DFT results

AlIn₂P₂As in P3m1, No. 156 was studied in GFN1-xTB (tight binding), where its shear modulus (Hill average) equals 21.12 GPa, its Young's modulus (Hill average) equals 57.12 GPa, its elastic constant C11 equals 99.66 GPa, its elastic constant C12 equals 54.46 GPa, its elastic constant C13 equals 43.92 GPa and its elastic constant C33 equals 96.93 GPa. NiPtFeMn in Cmmm, No. 65 was studied in PET-OMat-S (machine-learned potential), where its shear modulus (Hill average) equals 104.0 GPa, its Young's modulus (Hill average) equals 207.5 GPa, its Poisson's ratio (Hill average) equals -0.002, its longitudinal speed of sound in a polycrystal equals 4.077 km/s, its transverse speed of sound in a polycrystal equals 2.885 km/s and its elastic Debye temperature equals 405.4 K. NbTiB₄ in P6/mmm, No. 191 was studied in PET-OMAD-S (machine-learned potential), where its shear modulus (Hill average) equals 221.9 GPa, its Young's modulus (Hill average) equals 511.5 GPa, its elastic constant C11 equals 580.9 GPa, its elastic constant C12 equals 59.49 GPa, its elastic constant C13 equals 136.5 GPa and its elastic constant C33 equals 394.5 GPa. Within r2SCAN+rVV10, Co₂Nb in Fd3̄m, No. 227 (remark: doubtful: a missing or small moment may come from starting with too little spin, or none) is found to have a shear modulus (Hill average) of 133.3 GPa, a Young's modulus (Hill average) of 341.8 GPa, an elastic constant C11 of 411.8 GPa, an elastic constant C12 of 186.7 GPa and an elastic constant C44 of 149.2 GPa. Measurements on it find a Young's modulus of 290 GPa (nanoindentation). Within Stillinger-Weber (force field), Zn₃Cd₃SSe₅ in P3m1, No. 156 is found to have a shear modulus (Hill average) of 32.42 GPa, a Young's modulus (Hill average) of 82.96 GPa, an elastic constant C11 of 114.7 GPa, an elastic constant C12 of 43.10 GPa, an elastic constant C13 of 36.19 GPa and an elastic constant C33 of 105.6 GPa. Within LDA, zinc-blende CdTe in F-43m is found to have a shear modulus (Hill average) of 15.20 GPa, a Young's modulus (Hill average) of 41.00 GPa, an elastic constant C11 of 57.60 GPa, an elastic constant C12 of 38.98 GPa and an elastic constant C44 of 21.11 GPa. Experimentally, it has a shear modulus of 14.2 GPa, a Young's modulus of 36.5 GPa, a C11 of 53 GPa (zincblende), a C12 of 38.3 GPa (cubic, single crystal, 77 K, ultrasonic or resonance frequency) and a C44 of 19.9 GPa (cubic, single crystal). Ag₃IBr₂ in P3̄m1, No. 164 was studied in PBE, where its shear modulus (Hill average) equals 9.00 GPa, its Young's modulus (Hill average) equals 24.98 GPa, its elastic constant C11 equals 49.62 GPa, its elastic constant C12 equals 31.56 GPa and its elastic constant C13 equals 31.16 GPa. Within SevenNet-l3i5 (machine-learned potential), rock-salt zinc oxide is found to have a shear modulus (Hill average) of 60.03 GPa, a Young's modulus (Hill average) of 161.3 GPa, an elastic constant C11 of 227.9 GPa, an elastic constant C12 of 143.5 GPa, an elastic constant C44 of 76.05 GPa and a Poisson's ratio (Hill average) of 0.343. Measurements on ZnO (P63mc) find a Young's modulus of 120 GPa (303 K). Measurements on ZnO (wurtzite, P63mc) find a shear modulus of 43 GPa (single crystal, average computed from measured stiffnesses). Measurements on ZnO (zincite, P63mc) find a Poisson's ratio of 0.357 (polycrystal, 298 K, 99% dense, ultrasonic interferometry). Cr₃TiO₆ in R3, No. 146 was studied in MACE-MPA-0 (machine-learned potential), where its shear modulus (Hill average) equals 61.62 GPa, its Young's modulus (Hill average) equals 163.2 GPa, its elastic constant C11 equals 251.2 GPa, its elastic constant C12 equals 130.2 GPa, its elastic constant C13 equals 104.5 GPa and its elastic constant C33 equals 221.6 GPa. Within rVV10, Sn₃BrI₅ in P3m1, No. 156 (in the Ge₃BrI₅ lattice) is found to have a shear modulus (Hill average) of 10.64 GPa, a Young's modulus (Hill average) of 28.88 GPa, an elastic constant C11 of 41.90 GPa, an elastic constant C12 of 26.82 GPa and an elastic constant C13 of 28.92 GPa. Within PBEsol, K₃SbTe₄ in I4̄3m, No. 217 is found to have a shear modulus (Hill average) of 4.04 GPa, a Young's modulus (Hill average) of 10.99 GPa, an elastic constant C11 of 24.58 GPa, an elastic constant C12 of 7.43 GPa and an elastic constant C44 of 2.31 GPa. Within EAM (force field), CoAg in P4/nmm is found to have a shear modulus (Hill average) of 45.99 GPa, a Young's modulus (Hill average) of 123.9 GPa, an elastic constant C11 of 209.4 GPa, an elastic constant C12 of 82.19 GPa, an elastic constant C13 of 121.9 GPa and an elastic constant C33 of 151.0 GPa.